Benchmark for LuNi4 (P3112)

### Volume
| source | value | notes |
|---|---|---|
| DFT-r2SCAN | 13.05 Å³/atom | calculated |
| lab | 13.92 Å³/atom | diffraction |